- tetragonal RbKGeBr4 in I4mm: HSE06 computed band gap 1.5 eV
- T1-phase sodium metaniobate in Cmcm: HSE06 computed band gap 3.1 eV [experiment: NaNbO3 (Pbcm): optical gap = 3.5 eV (at an unstated temperature, by electron energy-loss spectroscopy, on a polycrystal)]
- rhombohedral ordered K1.5Li1.5As in R-3m: HSE06 computed band gap 1.6 eV
- triclinic C10H8N4O2 in P-1: HSE06 computed band gap 2.9 eV
- orthorhombic CsEuHgTe3 in Cmcm: HSE06 computed band gap 0.0 eV
- NiMo6Te8 in P1: HSE06 computed band gap 0.0 eV
- hexagonal RaH2 in P6_3/mmc: HSE06 computed band gap 2.8 eV
- triclinic RbSbO(OH)4 in P-1: HSE06 computed band gap 5.4 eV